Calculated properties

| Formula | Symmetry | System | Method | Remark | Computed energy band gap [eV] | lab value |
|---|---|---|---|---|---|---|
| Sn3Ge3N8 | #174 | - | GGA-PBEsol | - | 0.75 | - |
| LaYO3 | #164 | (11-20) slab, 5.7 Å film | HSE06@PBE | - | 3.82 | - |
| SiO2 | #33 | (010) slab, 7.1 Å film | GGA-PBEsol | - | 3.47 | bulk SiO2 (amorphous, fused silica): band gap 9.0 eV (298 K) |
| BiAs2Sb3Se4Te5 | - | two-dimensional (2D) nanosheet | r2SCAN+rVV10 | - | 0.66 | - |
| YbTe | - | (001) surface slab, about 12 Å thick, with Zn for the outermost Yb | HSEsol | - | 0.00 | - |
| Li4Zn4AsP3 | #215 | - | GGA-PBE | - | 1.06 | - |
| wurtzite MgTe | - | (10-10) slab, 7.9 Å film | HSE06@PBE | - | 3.29 | bulk MgTe (β, wurtzite, P63mc): band gap 3.49 eV (direct) |
| InP | - | (110) surface slab, about 8 Å thick, with N for the outermost P | GGA-PBE | - | 0.21 | - |
| CoNiTe4 | #164 | - | GGA-PBE | - | 0.00 | - |
| Os2P2NCl | Pc | - | RPBE | - | 0.21 | - |
| AgAuIn2O4 | #187 | (11-20) slab, 6.6 Å film | GGA-PBEsol | - | 0.00 | - |
| HfO2 | #61 | (001) slab, 10.2 Å film | GGA-PBE | - | 3.66 | bulk HfO2 (phase not stated): band gap 5.55 eV |
| Mn | #225 | (110) slab, 8.7 Å film | WC | doubtful | 0.00 | bulk Mn (phase not stated): band gap 0 eV (a metal, no gap) |
| PtSi4 | #125 | - | GGA-PBE | - | 0.00 | - |
| Nb2W3Mo2 | C2/m | (100) surface, 4.9 Å film | GGA-PBEsol | - | 0.00 | - |
| KAlF4 | #119 | (100) slab, 14.6 Å film | HSE06@PBE | - | 8.36 | - |
| CaNi2Si2 | #139 | (100) slab, 7.9 Å film | GGA-PBEsol | - | 0.00 | - |
| WTeS | C2/m | sheet, 1 layer | HSE06@PBE | - | 1.83 | - |
| CoNi4Al3Si2 | #38 | - | SCAN | - | 0.00 | - |
| InS | #12 | - | PBEsol+D3 | - | 0.27 | InS (β, orthorhombic, Pnnm): band gap 2.07 eV (indirect) |
| Cs4PBr | #166 | (11-20) slab, 9.4 Å film | GGA-PBE | doubtful: the gap is so narrow that the bands may be crossed or inverted | 0.11 | - |
| β-NaFeO2-type MgSiN2 | - | (010) slab, 16.2 Å film | PBE0@PBE | - | 5.08 | bulk MgSiN2 (wurtzite-type superstructure, orthorhombic, Pna21): band gap 5.6 eV (powder, X-ray absorption and emission spectroscopy) |
| WMoN2 | #156 | (11-20) slab, 5.8 Å film | LDA | - | 0.00 | - |
| Bi2TeSSe | #6 | - | HSE06@PBE | - | 0.73 | - |
| wurtzite CdTe | #186 | (11-20) slab, 6.9 Å film | HSE06@PBE | - | 2.54 | CdTe (P63mc): band gap 1.47 eV (film, UV-Vis absorption) |
| B3 AlSb | - | (110) slab, 4.4 Å film | r²SCAN | - | 1.75 | bulk AlSb (F-43m): band gap 1.62 eV (300 K) |
| In3GaTe2Se2 | #8 | two-dimensional (2D) nanosheet, 1 layer | PBE0@PBE | - | 2.60 | - |
| MgCdS2 | #8 | - | HSE06@PBE | - | 2.97 | - |
| HfSiO4 | #216 | (110) slab, 8.7 Å film | LDA | - | 0.67 | bulk HfSiO4 (amorphous): band gap 6.0 eV |
| Ge2BiSbTe5 | Cm | (010) surface, 12.1 Å film | GGA-PBE | - | 0.49 | - |
| CdTeMoO6 | P-421m | sheet, 1 layer | HSE06@PBE | - | 4.65 | bulk CdTeMoO6 (tetragonal, P-421m): band gap 3.59 eV |
| WGeSi | I4mm | (110) surface, 18.4 Å film | rev-vdW-DF2 | - | 0.00 | - |